Simulation summary

- zinc-blende GaN (F-43m), (110) surface, 8.0 Å film: PBE ionization potential 5.71 eV [observed: GaN (P63mc): ionisation energy 7.5 eV (p-type; sum of electron affinity and band gap)]
- CsCl-type CsH (110), 16.3 Å film: r2SCAN ionization potential 3.00 eV
- zinc-blende CdTe (110), 11.5 Å film: PBE0@PBE ionization potential 6.05 eV [observed: ionisation energy 5.8 eV ((110) face)]
- In4Se3S (Cm), sheet, 1 layer: HSE06@PBE (remark: doubtful) ionization potential 6.51 eV
- scheelite-type PbWO4 (001) (I4_1/a), 6.1 Å film: PBEsol ionization potential 7.37 eV
- MgCdSTe (11-20) (R3m), 4.3 Å film: LDA ionization potential 6.09 eV
- NaLiAsPN4 (100) (I-4), 12.4 Å film: PBEsol ionization potential 4.52 eV
- W2MoS6 (Cm), sheet, 3 layers: WC (remark: doubtful) ionization potential 5.16 eV
- Pb3S2Se (110) (I4/mmm), 9.1 Å film: HSE06@PBE ionization potential 4.83 eV
- β-GaSe (P63/mmc), sheet, 1 layer: r2SCAN+D3(BJ) ionization potential 6.09 eV [observed: GaSe (P-6m2): ionisation energy 5.4 eV (ultraviolet photoemission in ultrahigh vacuum)]
- InScZnO4 (R3m), (11-20) surface, 8.5 Å film: PW91 ionization potential 5.30 eV
- α-PbO2-type GeO2 (100), 8.7 Å film: PBE ionization potential 8.38 eV
- orthorhombic MgGeN2 (100), 13.9 Å film: LAK ionization potential 5.06 eV
- Ga2TeSe (R3m), sheet, 1 layer: rev-vdW-DF2 (remark: doubtful) ionization potential 5.28 eV
- GeSb2Se2Te2 (R3m), atomically thin sheet, 2 layers: r2SCAN (remark: doubtful) ionization potential 4.72 eV
- Ga3P2Sb (P3m1), (11-20) surface, 4.0 Å film: HSE06 ionization potential 5.71 eV
- CrSiTe3 (R-3), atomically thin sheet, 1 layer: rVV10 ionization potential 5.11 eV
- ScTlS2 (11-20) (P6_3/mmc), 9.5 Å film: HSE06 ionization potential 4.63 eV
- Mg6SeTe5 (10-10) (P-3m1), 3.6 Å film: PBEsol ionization potential 4.52 eV
- HfSe2 (P6_3/mmc), atomically thin sheet, 3 layers: PBE+D3(BJ) ionization potential 5.87 eV
- orthorhombic YMnO3 (Pnma), (100) surface, 5.6 Å film: PBEsol ionization potential 5.00 eV
- Pb7S6Se (100) (C2/m), 8.6 Å film: PBEsol ionization potential 4.66 eV
- hexagonal La2O2S (11-20) (P-3m1), 6.0 Å film: HSE06@PBE ionization potential 4.68 eV
- NbOBrI (C2), sheet, 2 layers: HSE06 ionization potential 6.04 eV